Computed values

TaSnS$_{4}$, two-dimensional structure, +3% equibiaxial in-plane strain / r2SCAN meta-GGA / E$_{vac}$ − E$_{F}$ 5.71 eV
Si$_{5}$Ge$_{4}$Sn in R3m, no. 160, under biaxial strain of -1.6% in the (0001) plane / GFN1-xTB (tight binding) / average DOS within approximately ±0.2 eV of the Fermi level 0.104 states/eV per atom / strain energy 5.617 meV/atom / average of the two in-plane principal stresses (tension taken as positive) -2.305 GPa
SnGe4SiN8 in C2/m / PET-OMat-S (machine-learned potential) / volume per atom 10.5 A^3/atom
lead monoselenide (PbSe), two-dimensional structure, in-plane uniaxial ε = -0.5%, ⊥ shortest lattice translation / revPBE / conduction-band effective mass 0.12 m₀
nickelous oxide (NiO) in F$\bar{4}$3m, no. 216 / rigid-ion Morse (force field) / G$_{VRH}$ 33.75 GPa / VRH-averaged elastic modulus E 93.88 GPa / elastic stiffness constant C$_{11}$ 160.4 GPa / elastic stiffness constant C$_{12}$ 135.0 GPa / elastic stiffness constant C$_{44}$ 63.27 GPa [observed: NiO (Fm-3m): shear modulus = 90.77 GPa (single crystal, 298 K), Young's modulus = 231.9 GPa (single crystal, 298 K)]
3C-carborundum in F$\bar{4}$3m, no. 216, under biaxial strain of +4.5% in the (001) plane / DFT (PBEsol) / D$_{calc}$ 3.047 g/cm3 / mean nearest-neighbour (NN) spacing 1.924 Å / d$_{min}$(Si–first shell) 1.924 Å / first-shell Si bond distance (max.) 1.924 Å / ε$_{⊥}$ (normal to the (001) plane) -3.361 % [observed: unstrained SiC (3C, F-43m): density = 3.2 g/cm³ (300 K)]
RuNiAgAl2 in I4mm / DFT (PBE) / volume per atom 14.3 A^3/atom
Cd$_{2}$SSe in Cm, no. 8 / PET-OMAD-S (machine-learned potential) / configurational energy relative to the ordered Cm structure containing 44% unlike pairs 1.481 meV/atom
Tl2SnF6 in P-3m1 / DFT (PBE) / D$_{calc}$ 6.492 g/cm3 / mean nearest-neighbour (NN) spacing 2.227 Å / unit cell dimension a 6.177 Å / length of lattice vector c 4.966 Å / mean bond length between the Tl site and its 12 nearest neighbours 3.122 Å [observed: a = 6.09, c = 4.878 Å (powder X-ray diffraction)]
CoPd in P-6m2 / DFT (PBEsol) / heat of formation 0.11 eV per atom
WMoS$_{2}$Se$_{2}$ in Pm, no. 6 / r2SCAN meta-GGA / directionally averaged hole effective mass (harmonic mean) 0.731 m₀
CdZnSeTe in R3m, no. 160 / MACE-MPA-0 (machine-learned potential) / volume per atom 29.8 A^3/atom
W$_{3}$Ru in P2/m, no. 10 / WC / average DOS within approximately ±0.2 eV of the Fermi level 0.878 states/eV per atom / average Fermi velocity 4.420 10⁵ m/s
HfZrTiSiO$_{8}$ in I$\bar{4}$m2, no. 119, under biaxial strain of -0.8% in the (001) plane / DFT (PBE) / strain energy 1.839 meV/atom / average of the two in-plane principal stresses (tension taken as positive) -2.863 GPa
CsRbGe$_{2}$Cl$_{6}$ in P4/mmm, no. 123 / HSE06@PBE / theoretical electronic band gap 1.20 eV
TiPtS$_{4}$ in P2/m, no. 10, lattice parameters set to HfPtS$_{4}$ values / DFT (PBE) / directionally averaged hole effective mass (harmonic mean) 0.590 m₀
NiPdSi in F$\bar{4}$3m, no. 216 / WC / average DOS within approximately ±0.2 eV of the Fermi level 0.655 states/eV per atom / average Fermi velocity 4.738 10⁵ m/s
TaNbC in P$\bar{3}$m1, no. 164, under biaxial strain of -0.75% in the (11$\bar{2}$0) plane / DFT (PBE) / min. optical phonon freq. at Γ (imag. as negative) 72.52 cm^-1
La$_{3}$RuAl$_{2}$O$_{9}$ in P4/mmm, no. 123 / DFT (PBE) / heat of formation -2.86 eV per atom
rock salt germanium carbide in Fm$\bar{3}$m, no. 225, under biaxial strain of -3% in the (001) plane / r2SCAN meta-GGA / D$_{calc}$ 7.033 g/cm3 / mean nearest-neighbour (NN) spacing 2.109 Å / d$_{min}$(C–first shell) 2.109 Å / first-shell C bond distance (max.) 2.247 Å / ε$_{⊥}$ (normal to the (001) plane) 3.343 %
Ti$_{3}$Co$_{3}$Ge$_{2}$Si in P$\bar{6}$, no. 174 / DFT (PBE) / magnetic moment 0.06 μB per atom
FeCoNi in P3m1, no. 156, [0001] axis strained uniaxially by -2% / DFT (PBEsol) / unit cell dimension a 2.470 Å / length of lattice vector c 5.975 Å / D$_{calc}$ 9.123 g/cm3 / mean nearest-neighbour (NN) spacing 2.444 Å / d$_{min}$(Co–first shell) 2.440 Å / first-shell Co bond distance (max.) 2.470 Å
In$_{6}$Se$_{5}$S, two-dimensional structure, -1% equibiaxial in-plane strain / DFT (PBE) (remark: doubtful) / ionization potential (IP) 6.01 eV
tantalum dioxide fluoride (TaO$_{2}$F) in P4$_{2}$/mmc, no. 131, under biaxial strain of +3% in the (001) plane / HSE06@PBE / theoretical direct band gap 4.160 eV [observed: unstrained TaO2F (perovskite-type with empty A site, Pm-3m): band gap = 4.1 eV (powder, diffuse reflectance)]
Pb$_{8}$SSe$_{5}$Te$_{2}$ in Pm, no. 6 / rev-vdW-DF2 / heat of formation -0.51 eV per atom
KAgF2 in P-3m1 / PET-MAD-S 1.6 (machine-learned potential) / heat of formation -1.98 eV per atom
hafnium titanate (HfTiO$_{4}$) in C2/m, no. 12, biaxially strained by +3% in the (010) plane, cell otherwise fixed / optB88-vdW / theoretical electronic band gap 2.57 eV [observed: HfTiO4 (orthorhombic, Pbcn): optical gap = 3.42 eV (film, as deposited, indirect allowed transition, XPS Hf:Ti 0.48:0.52, optical absorption)]
HfZr$_{2}$CN$_{2}$ in C2/m, no. 12, under biaxial strain of -0.5% in the (001) plane / DFT (PBEsol) / theoretical electronic band gap 0.00 eV
magnetite (triiron tetraoxide) in Fd$\bar{3}$m, no. 227, under biaxial strain of +2.4% in the (001) plane / DFT (PBE) (remark: not the ground state) / D$_{calc}$ 4.905 g/cm3 / mean nearest-neighbour (NN) spacing 1.974 Å / d$_{min}$(Fe–first shell) 1.947 Å / first-shell Fe bond distance (max.) 2.114 Å / ε$_{⊥}$ (normal to the (001) plane) -3.204 % [observed: unstrained Fe3O4 (cubic, Fd-3m): density = 5180 kg/m³ (293 K)]
Cs2HgSe in Fm-3m / PET-OMAD-S+D3(BJ) (machine-learned potential) / min. optical phonon freq. at Γ (imag. as negative) 46.43 cm^-1
InGa2P3 in I-4m2, +6.75% shear strain between [100] and [001] / DFT (PBEsol) / theoretical direct band gap 0.893 eV
CdHg4S4Te in R3m / Stillinger-Weber (force field) / compression modulus 61 GPa